We ran PET-MAD-S 1.6 (machine-learned potential) on the (11-20) facet of Li3LaPSb (P3m1, #156) (d_slab = 8.9 Å) and found that its surface energy γ is 0.8 J m-2. When N substituting for O (N(O)) (6-fold site) in hexagonal lanthanum oxide (site fraction 1/18) is calculated with PBE0@PBE, the calculated highest occupied to lowest unoccupied eigenvalue gap is 2.656 eV, the net magnetic moment of the simulation cell (spin only) is 1 μ_B and the largest single-site spin moment (m_max) is 0.275 μ_B. We ran r2SCAN+D3(BJ)-ATM on the (100) facet of HfTiGeSi3 (C2, #5) (d_slab = 6.5 Å) and found that its mean density of states in a window of roughly ±0.2 eV centred on E_F is 0.495 states/eV per atom. We ran PBE+D3(BJ) on a 2D sheet of TiSnS4 (C2/m, #12) (layer count 1) and found that its cleaving energy is 0.4 J m-2. We ran DFT (PBEsol) on rhombohedral bismuth ferrite and found that its largest single-site spin moment (m_max) is 3.610 μ_B. Experiment gives it an ordered moment of 3.75 μB (R3c, for Fe). When KNaBiNbO6 (F-43m, #216) is calculated with PW91 (remark: doubtful), the directionally averaged hole effective mass (harmonic mean) is 1.502 mₑ. When Li9Bi2Sb (Immm) is calculated with SevenNet-l3i5+D3(BJ) (machine-learned potential), the G_VRH is 17.78 GPa, the E_Hill is 47.04 GPa, the ω_max(Γ) of the simulation cell is 381.8 cm-1, the energy of mixing ΔE_mix (reference states: Li3Bi and Li3Sb, both in space group Fm-3m) is 1.286 meV per atom, the VRH Poisson's ratio is 0.323 and the aggregate compressional wave velocity V_P is 3.763 km/s. We ran DFT (PBE) on a neutral B monovacancy (V(B)) in AlB2P3 (Cmc2_1, #36) (supercell of 72 atoms) and found that its calculated maximum gap around the Fermi energy is 0.805 eV and its calculated highest occupied to lowest unoccupied eigenvalue gap is 0.000 eV. We ran DFT (PBEsol) on the (100) facet of PdNiGe2 (Pmn2_1, #31) (d_slab = 7.0 Å) and found that its mean density of states in a window of roughly ±0.2 eV centred on E_F is 0.459 states/eV per atom. When the (11-20) facet of NiCu (P-6m2, #187) (d_slab = 4.9 Å) is calculated with optB88-vdW (remark: doubtful), the magnetic moment per atom is 0.2 μB per atom. We ran DFT (r2SCAN) on a (010)-cut slab of TiGeSi (about 9 Å thick, orientation given in the ordered crystal's axes, with vanadium in place of the outermost germanium) and found that its magnetic moment per atom is 0.3 μB per atom. We ran r2SCAN+SOC on Al4HfZrC5 (R3m, #160) and found that its mean density of states in a window of roughly ±0.4 eV centred on E_F is 0.139 states/eV per atom. When the (11-20) surface of InGa3Sb4 (R3m) (11.2 Å film) is calculated with DFT (PBE), the surface energy γ is 0.4 J m-2. We ran DFT (PBEsol) on Ag3Cu3Sn2 (Pm) and found that its mean density of states in a window of roughly ±0.4 eV centred on E_F is 0.242 states/eV per atom. When the (11-20) surface of RbTiPBr2 (P-6m2) (6.3 Å film) is calculated with DFT (r2SCAN), the VBM depth below vacuum is 4.7 eV. We ran r2SCAN+D3(BJ) on a 2D sheet of chromium silicon telluride (R-3, #148) (2L) and found that its magnetic moment per atom is 0.6 μB per atom. We ran DFT (r2SCAN) on the (110) facet of NbRh (P4/mmm, #123) (d_slab = 8.0 Å) and found that its mean nearest-neighbor separation is 2.732 Å, its z_max − z_min of the slab's atomic positions is 5.905 Å and its minimum distance between any two atoms is 2.709 Å. We ran DFT (PBEsol) on the (11-20) facet of wurtzite gallium phosphide (P6_3mc, #186) (d_slab = 5.8 Å) and found that its CBM depth below vacuum is 4.6 eV. In experiments on GaP (cubic, F-43m), the electron affinity is 4 eV. We ran HSE06@PBE on the (001) facet of rock salt sodium bromide (d_slab = 6.0 Å) and found that its CBM depth below vacuum is 2.0 eV. Experimentally, NaBr (Fm-3m) has an electron affinity of 0.4 eV (experimental parameter quoted from the review by Poole et al.). We ran DFT (PBE) on In5GaP6 (P31m, #157) and found that its CBM effective mass is 0.05 mₑ. We ran rigid-ion Morse (force field) on MnSnO3 (R3c) (remark: not the ground state) and found that its atomic volume is 12 A^3/atom. Experimentally, MnSnO3 (R-3) has a volume of 12.02 Å³/atom (diffraction). We ran PBE+rVV10L on a 2D sheet of Zn2PBr (R3m, #160) (layer count 1) (remark: doubtful) and found that its VBM depth below vacuum is 4.1 eV. We ran DFT (LDA) on Rb4B4Se5S7 (P1) and found that its formation enthalpy is -0.8 eV atom⁻¹. When a 2D sheet of 1T-titanium diselenide (4L) is calculated with DFT (LDA), the cleaving energy is 0.3 J m-2.